Simulation summary

DFT (r2SCAN) predicts that Mo$_2$SiO$_5$ (No. 5) has a cell volume per atom of 11.6 Å3/atom. r2SCAN+rVV10 gives titanium tin oxide (Ti$_2$SnO$_5$) (No. 107) a cell volume per atom of 11.7 Å3/atom. DFT (r2SCAN) predicts that K3HSe2O8 (C2/m) has a cell volume per atom of 15.4 Å3/atom. In experiments on K3HSe2O8 (C2/c), the volume is 15.53 Å³/atom (diffraction). DFT (r2SCAN) gives TiCo2Zn (Fm-3m) a cell volume per atom of 12.2 Å3/atom. DFT (r2SCAN) predicts that CuSi3 (R-3m) has a cell volume per atom of 17.7 Å3/atom. DFT (r2SCAN) predicts that La2MnIrN4 (P3121) has a cell volume per atom of 14.4 Å3/atom. DFT (r2SCAN) predicts that TaNbMoAu (P4/nmm) has a cell volume per atom of 17.2 Å3/atom. DFT (r2SCAN) gives Cu5RuO4 (P-1) a cell volume per atom of 11.2 Å3/atom. r2SCAN+rVV10 predicts that As2Te3 (R3c) has a cell volume per atom of 33.8 Å3/atom. When As2Te3 (C2/m) is measured, the volume is 28.25 Å³/atom (diffraction). DFT (r2SCAN) predicts that CsMgB$_3$F$_{12}$ (No. 148) has a cell volume per atom of 14.0 Å3/atom. DFT (r2SCAN) gives Ti$_2$NbTc intermetallic (No. 225) a cell volume per atom of 16.0 Å3/atom. r2SCAN+rVV10 predicts that zinc tin tungsten selenide (ZnSnWSe$_5$) (No. 156) has a cell volume per atom of 23.3 Å3/atom. DFT (r2SCAN) gives zirconium aluminum germanide (Zr$_6$AlGe) (No. 81) a cell volume per atom of 21.6 Å3/atom. DFT (r2SCAN) gives FeNi$_2$Pt$_2$ intermetallic (No. 65) a cell volume per atom of 12.9 Å3/atom. r2SCAN+rVV10 predicts that strontium lutetium gold telluride (SrLuAuTe$_3$) (No. 63) has a cell volume per atom of 29.4 Å3/atom. DFT (r2SCAN) predicts that Nb2MoO6 (P-1) has a cell volume per atom of 10.9 Å3/atom. r2SCAN+U predicts that calcium yttrium nickel fluoride (CaYNiF$_7$) (No. 11) has a cell volume per atom of 13.1 Å3/atom. r2SCAN+rVV10 predicts that ScAl$_4$Bi$_4$ intermetallic (No. 10) (no spin) has a cell volume per atom of 26.1 Å3/atom. r2SCAN+rVV10 gives GeWO$_5$ (No. 85) a cell volume per atom of 11.9 Å3/atom. DFT (r2SCAN) predicts that copper aluminum oxide (Cu$_3$AlO$_6$) (No. 10) has a cell volume per atom of 9.7 Å3/atom. DFT (r2SCAN) predicts that monoclinic CuNb2O6 (P21/c) has a cell volume per atom of 11.4 Å3/atom. As measured, it has a volume of 11.35 Å³/atom (diffraction). vdW-DF-cx gives PdSeO3 (P21/m) a cell volume per atom of 15.0 Å3/atom. Experiment gives PdSeO3 (P21/m) a volume of 15.14 Å³/atom (193 K, diffraction). DFT (r2SCAN) gives ruthenium silicide (Ru$_6$Si) (No. 11) a cell volume per atom of 13.2 Å3/atom. r2SCAN+rVV10 predicts that iron cobalt tin arsenide (FeCo$_2$Sn$_3$As$_4$) (No. 15) (no spin) has a cell volume per atom of 17.7 Å3/atom.